formula & space group & functional & remark & result & measured \\
\hline
NaGdPd$_2$F$_8$ & #97 & r²SCAN & the magnetic order is undecided & largest atomic magnetic moment 6.88 μ_B; μ$_{0M}$ 0.50 T; energy change from FM to the most stable non-FM ordering 0.0 meV per magnetic atom & - \\
EuMgSiO4 & I-4 & r²SCAN & - & ΔE$_f$ -3.04 eV/atom & - \\
YbCoO3 & Pnma & r²SCAN+U & - & V/N 10.1 Å^3/atom & volume = 10.06 Å³/atom (diffraction) \\
Tb$_2$NiAl$_6$ & #139 & r²SCAN & - & ΔE$_f$ -0.53 eV/atom & - \\
RbYMg$_2$Se$_4$ & #166 & an optimally tuned hybrid (PBE-based) & - & optimally tuned short-range exact-exchange fraction 45.3 %; quadratic spread of the Wannier function used to tune the functional 2.38 Å² & - \\
K$_2$Mn$_3$O$_4$ & #70 & r²SCAN & - & V/N 14.5 Å^3/atom & - \\
AgScSe$_2$ & #166 & r²SCAN+rVV10 & - & first-step mass loss due to Se release 12.7 % & - \\
Pr$_2$ScNbAs$_2$ & #115 & r²SCAN & 4f moments left out; the magnetic order is undecided & net magnetic moment μ 0.21 μ_B/atom & - \\